{"formula": "aluminium orthovanadate", "sg": "I-4m2", "case": "+1% (100) biaxial strain", "xc": "GGA-PBEsol", "computed minimum direct band gap [eV]": 0.695}
{"formula": "Ba2ScTaO6", "sg": "P4/mmm", "xc": "HSE06+D3(BJ)-ATM", "computed minimum direct band gap [eV]": 2.631, "experiment": "Ba2ScTaO6 (Fm-3m): band gap 4.66 eV (powder, diffuse reflectance)"}
{"formula": "TiGeO4", "sg": "Cmmm", "xc": "GGA-PBEsol", "computed minimum direct band gap [eV]": 1.211}
{"formula": "Ba2PbO4", "sg": "Pbam", "xc": "GGA-PBEsol", "computed minimum direct band gap [eV]": 1.605}
{"formula": "CaLa2TiO6", "sg": "P21/c", "case": "uniaxially strained by -0.75% along [010]", "xc": "GGA-PBEsol", "computed minimum direct band gap [eV]": 3.334}
{"formula": "AuLi5Cl6", "sg": "R3", "case": "uniaxially strained by +2.4% along [0001]", "xc": "PBE0@PBE", "computed minimum direct band gap [eV]": 4.839}
{"formula": "InAl5P6", "sg": "Cm", "xc": "revPBE", "computed minimum direct band gap [eV]": 1.963}
{"formula": "YGaAl2N4", "sg": "Pm", "xc": "r²SCAN", "computed minimum direct band gap [eV]": 3.182}